First-principles data

Q: What does phonons at Γ and the response to a field (r2SCAN) give for chalcopyrite CuAlS2 in I-42d?
A: The static permittivity, as AMSET was given it is 7.9 and the polar phonon's effective energy is 53 meV.

Task: estimate the HSE06 hybrid DFT result for NaNO2 in Imm2.
Answer: calculated band gap 4.4 eV
Experimentally, it has an optical gap of 3.14 eV (293.15 K, optical absorption edge).

Task: estimate the r2SCAN meta-GGA result for BeGeP2 in I-42d.
Answer: volume 18 Å³/atom

Q: What does r2SCAN meta-GGA give for the Zr5GaSb3(11-22) surface in P6_3/mcm?
A: The surface energy is 1.4 J/m2.

Q: What does Boltzmann equation in r2SCAN, with Li's mass set to 24.3 give for KLiTe in P4/nmm (temperature: 300, mass of: Li, mass: 24.3)?
A: The mean lattice thermal conductivity at 300 K by the Boltzmann equation in r2SCAN, with one element's mass changed is 1.68 W/(m K), the lattice thermal conductivity in its best direction at 300 K by the Boltzmann equation in r2SCAN, with one element's mass changed is 1.95 W/(m K), the lattice thermal conductivity in its worst direction at 300 K by the Boltzmann equation in r2SCAN, with one element's mass changed is 1.13 W/(m K), the ratio of the best direction's lattice thermal conductivity to the worst's at 300 K by the Boltzmann equation in r2SCAN, with one element's mass changed is 1.73, the mean lattice thermal conductivity with one isotope of each element at 300 K by the Boltzmann equation in r2SCAN, with one element's mass changed is 1.70 W/(m K) and the mean width of the phonons, as a share of their frequency, at 300 K by the Boltzmann equation in r2SCAN, with one element's mass changed is 2.48 %.

Q: What does r2SCAN+rVV10 give for the YCu2Sb2(104) surface in P4/nmm?
A: The surface energy is 0.5 J/m2.

Q: What does perturbation theory (r2SCAN) give for MgCdSi2P4 in I-4?
A: The electronic permittivity, as AMSET was given it is 8.6.

Q: What does r2SCAN meta-GGA give for CaMnGe in P4/nmm?
A: The largest atomic moment is 3.91 μB, the magnetisation is 0.00 T and the lead of parallel spins over the best other order is -320 meV per magnetic atom.
Experimentally, it has an ordered moment of 3.34 μB (powder, for Mn, neutron diffraction).

Task: estimate the HSE06 hybrid DFT result for AgZn2InTe4 in I-42m.
Answer: lattice thermal conductivity in its best direction at 300 K by the Boltzmann equation in HSE06 4.30 W/(m K)

Task: estimate the HSE06, with r2SCAN's spin-orbit correction result for Hg2TeO5 in Pna2_1.
Answer: calculated band gap in the photodiode 1.85 eV

Task: estimate the Boltzmann equation in the hybrid HSE06 result for Zn2SiS4 in I-42m.
Answer: share of the lattice thermal conductivity that is tunnelling between modes at 300 K by the Boltzmann equation in HSE06 0.80 %, ratio of the best direction's lattice thermal conductivity to the worst's at 300 K by the Boltzmann equation in HSE06 1.42, lattice thermal conductivity in its worst direction at 300 K by the Boltzmann equation in HSE06 11.60 W/(m K), mean width of the phonons, as a share of their frequency, at 300 K by the Boltzmann equation in HSE06 1.57 % and mean lattice thermal conductivity in HSE06 at 300 K 13.2 W/(m K)

Task: estimate the r2SCAN meta-GGA result for NaGd4S5 in Immm.
Answer: magnetic moment 0.0 μB/atom

Task: estimate the r2SCAN+rVV10 result for Y7Cu3Te12 in P1.
Answer: magnetic moment 0.0 μB/atom

Task: estimate the r2SCAN meta-GGA result for Ba2LuBiO6 in R-3.
Answer: density 8.09 g/cm³, energy above competing phases -98 meV/atom and cohesive energy 5.45 eV/atom

Q: What does phonons at Γ and the response to a field (r2SCAN+rVV10) give for ZnSiSb2 in I-42d?
A: The static permittivity, as AMSET was given it is 14.9 and the polar phonon's effective energy is 27 meV.

Q: What does HSE06 hybrid DFT give for SmMoO4Cl in C2/m?
A: The density is 4.52 g/cm³.